{"compound": "L12 TaCo₃", "space_group": "Pm3̄m", "experiment": "volume 12.36 Å³/atom (diffraction)", "method": "r²SCAN", "atomic volume [Å^3/atom]": 11.7}
{"compound": "AuIn4Sb", "space_group": "R-3m", "method": "LDA", "calculated band gap [eV]": 0.00}
{"compound": "LiPdAu", "space_group": "Imma", "system": "1 + 1 superlattice", "method": "PET-MAD-S 1.6 (machine-learned potential)", "G_VRH [GPa]": 41.45, "Young's modulus E in the Hill approximation [GPa]": 108.3, "highest Gamma-point phonon wavenumber of the calculated cell [1/cm]": 279.8, "Poisson's ratio (Voigt–Reuss–Hill average)": 0.306, "longitudinal wave velocity of the polycrystalline aggregate [km s⁻¹]": 3.931, "transverse wave speed c_T in a polycrystalline solid [km s⁻¹]": 2.077}
{"compound": "LaV2Si2C", "space_group": "P4/mmm", "method": "PBEsol+DMFT", "largest lasting magnetic moment of any d shell in the paramagnetic regime [μ_B]": 0.368, "maximum short-time (τ = 0) d-shell moment [μ_B]": 1.827, "quasiparticle mass renormalisation": 1.362}
{"compound": "PdRhAl₄", "space_group": "P4/mmm", "system": "1 + 1 superlattice", "method": "HSE06", "DOS near E_F (about ±0.4 eV) [states/eV per atom]": 0.354}
{"compound": "RbScSeS", "space_group": "Pm", "system": "1 + 1 superlattice", "method": "PET-OMAD-S (machine-learned potential)", "atomic volume [Å^3/atom]": 25.1}
{"compound": "Hf4MnFeIr2", "space_group": "P4/nmm", "system": "2 + 2 superlattice", "method": "SevenNet-0 (machine-learned potential)", "ΔH_f [eV/atom]": -0.68}
{"compound": "Na₂SrSeS", "space_group": "P3m1", "system": "1 + 1 superlattice", "method": "r²SCAN", "ΔH_f [eV/atom]": -1.71}